Simulation summary

Task: estimate the MACE-MPA-0 (machine-learned potential) result for Hf5ScRu4Ni2 (I4/mmm, #139).
Answer: shear modulus (VRH average) 65.65 GPa, VRH Young's modulus 173.2 GPa, highest phonon frequency at q = 0 for the cell used in the calculation 246.9 cm⁻¹, formation energy referenced to the P4/mmm phases of Sc3Ru2Ni and Hf3Ru2Ni -13.86 meV per atom, Hill-averaged Poisson ratio 0.319 and polycrystalline longitudinal elastic wave velocity v_l 4.518 km s⁻¹

Task: estimate the r2SCAN result for a neutral Ag vacancy (13-fold site) in MgLa3Ag4 (P4/mmm) (32-atom cell).
Answer: density of states within about 0.4 eV of the Fermi energy 0.863 states/eV per atom

Q: What does r2SCAN+D3(BJ) give for the (110) face of Zr5TaZn4 (P4/mmm, #123) (9.4 Å thin film)?
A: The density of states within about 0.2 eV of the Fermi energy is 0.947 states/eV per atom.

Task: estimate the r2SCAN+SOC result for a Sr-on-Ba substitution (site 2 of 2) in Ba3ScZr2O9 (P-3m1, #164) (1 out of 6).
Answer: substitution energy E_sub 0.25 eV

Task: estimate the r2SCAN result for Na3BaCa2Sb2Bi (Amm2, #38).
Answer: conduction-band effective mass 0.46 m0

Q: What does r2SCAN give for a neutral vacancy on the Zr sublattice (site 3 of 5) in ordered Zr3In0.25Al0.75 (P4/mmm, #123) (cell size N_atoms = 32)?
A: The density of states within about 0.4 eV of the Fermi energy is 0.855 states/eV per atom.

Task: estimate the PBEsol result for Tl4InI5 (Immm).
Answer: enthalpy of formation -0.70 eV atom⁻¹

Q: What does HSE06 give for a freestanding sheet of Mg2SeI2?
A: The EA is 3.26 eV.

Task: estimate the HSE06 result for Nb2Ru3Al (P4/mmm, #123).
Answer: density of states within about 0.2 eV of the Fermi energy 0.451 states/eV per atom

Q: What does TM give for Sc3CF3 (R-3)?
A: The density of states within about 0.4 eV of the Fermi energy is 0.392 states/eV per atom.

Task: estimate the HSE06 result for CuGeO3 (P21/c).
Answer: volume per atom 10.2 Å³/atom
Experiment gives CuGeO3 (Pmma) a volume of 11.95 Å³/atom (diffraction).

Q: What does HSE06 give for the (11-20) face of KLi2As (R-3m, #166) (11.0 Å thin film)?
A: The E_vac − E_VBM is 3.96 eV.

Task: estimate the WC result for the (100) face of Co3PdNi3 (I4mm, #107) (6.3 Å thin film).
Answer: workfunction 4.41 eV

Task: estimate the MACE-MPA-0 (machine-learned potential) result for MgCuAs (P3m1, #156) (remark: without LO-TO splitting).
Answer: highest Γ-point phonon frequency 269 cm⁻¹

Q: What does PBEsol give for the (10-10) surface of Mg6MnGa2 (P-62m) (20.8 Å film) (remark: not the ground state)?
A: The net magnetic moment μ is 0.34 Bohr magnetons per atom.

Q: What does r2SCAN+D3(BJ) give for Hf2Pt2S3Se5 (Cm, #8)?
A: The volume per atom is 22.1 Å³/atom.

Task: estimate the PET-OMat-S (machine-learned potential) result for Co substituting for Pt in Ir2Pt (Cmcm) (1 in 12).
Answer: substitution energy E_sub -0.15 eV

Task: estimate the PBEsol+DMFT result for Mn substituting for Ge (site 1 of 2) in GeS2 (Fdd2) (1 in 12).
Answer: largest paramagnetic-state d-shell local moment at long times 3.153 Bohr magnetons and maximum short-time (τ = 0) d-shell moment 3.404 Bohr magnetons

Task: estimate the HSE06 result for a neutral vacancy on the O sublattice (site 10 of 14) in alpha-YPS (cell size N_atoms = 44).
Answer: mean outward displacement of first-shell atoms from the defect site -0.165 Å and max. displacement of host atoms 0.165 Å

Task: estimate the r2SCAN result for Se on a lattice site in a sheet of astatine (1 out of 32).
Answer: E_vac − E_VBM 5.98 eV

Task: estimate the HSE06 result for the (10-10) surface of ThNiAl (P-62m) (18.0 Å film).
Answer: calculated band gap E_g 0.00 eV

Task: estimate the r2SCAN result for tetragonal CsAuBr3 perovskite (I4/mmm, #139).
Answer: volume per atom 34.9 Å³/atom

Task: estimate the HSE06 result for the (100) face of ScZrTi2P2 (I4mm, #107) (5.5 Å thin film).
Answer: calculated band gap E_g 0.00 eV

Task: estimate the r2SCAN+SOC result for a neutral vacancy on the Ge sublattice (site 3 of 11) in Ge11Si (Pm, #6) (48-site supercell, μ_Si at the Si-rich limit) (remark: doubtful: it includes the strain energy of another functional's geometry).
Answer: defect formation enthalpy ΔH_f 2.82 eV